monoclinic Na₂GeBr₃Cl₂I (Cm) | DFT-PBEsol (remark: doubtful) | hole eff. mass (directional harmonic avg.): 1.637 mₑ
tetragonal cesium superoxide, +1.2% isotropic strain within the (001) plane | optB88-vdW | cell volume per atom: 23 A^3/atom [experiment: unstrained CsO2 (I4/mmm): volume = 24.55 Å³/atom (diffraction)]
Cr3Co (Pm-3n) | PET-OMat-S (machine-learned potential) | lowest optical-branch frequency at the BZ center (negative for an imaginary mode): 164.2 cm^-1
trigonal Ta₃Mo₂CN₄ (P3m1) | PET-OMat-S (machine-learned potential) | elastic tensor component C44: 177.5 GPa | Hill-averaged Poisson ratio: 0.256 | longitudinal wave speed cL in a polycrystal: 7.022 km s⁻¹ | polycrystalline transverse sound velocity: 4.022 km s⁻¹ | Debye temperature derived from elastic moduli: 603.5 K
monoclinic Sr₄Ni₃PdIn₄ (Pm), +2% isotropic strain within the (010) plane | DFT-PBEsol | density of states within about 0.4 eV of the Fermi energy: 0.607 states/eV per atom | average in-plane normal stress (+ tensile, − compressive): 1.215 GPa
rhombohedral B₂AsN (R3m) | PET-MAD-S 1.6 (machine-learned potential) | formation energy: 0.0 eV/atom
tetragonal TiW₂Ge₂ (P4/mbm) | WC | density of states within about 0.2 eV of the Fermi energy: 0.696 states/eV per atom
cubic Zr₄Au₄AlGa₃ (P-43m), +1% uniaxial deformation along [001] | DFT-r2SCAN | cell volume per atom: 21 A^3/atom
tetragonal copper(I) perrhenate (CuReO₄) (I4₁cd) | DFT-PBEsol (remark: doubtful) | effective mass of electrons: 5.36 mₑ
triclinic C₄N₅Te₃ (P-1) | rVV10 | cell volume per atom: 16 A^3/atom
rhombohedral Cd₃Hg₅Te₈ (R3m) | DFT-HSE06 | computed min. direct gap: 0.317 eV
SnC2O4 (C2/c) | RS-DDH | computed energy band gap: 4.6 eV